First-principles data

LiLuSn₂ (P4/nmm) by hybrid DFT (HSE06) → calculated Eg 0.00 eV
C₁₆Co₃CrNO₁₄ (P2₁/m), at 2 GPa by rVV10 → calculated Eg 1.45 eV
SrMg2AlGe (I4mm), on the lattice of SrMg2SnGe by DFT (r2SCAN) → calculated Eg 0.00 eV
Ge8Bi2AsP3 (Pm) by DFT (r2SCAN) → calculated Eg 0.00 eV
Ba₂CaO₆W (C2/m) by hybrid DFT (HSE06) → calculated Eg 4.38 eV; vs measured: Ba2CaO6W (I4/m): band gap = 3.6 eV (powder, diffuse reflectance)
InO₄Ta (Cmcm), -2.4% biaxial strain in the (001) plane by hybrid DFT (HSE06) → calculated Eg 4.60 eV
HfN₄Ta₄ (I4/m), on the lattice of HfZr4N4 by DFT (LDA) → calculated Eg 0.00 eV
Au2NiSn (P4/mmm) by HSE12s → calculated Eg 0.00 eV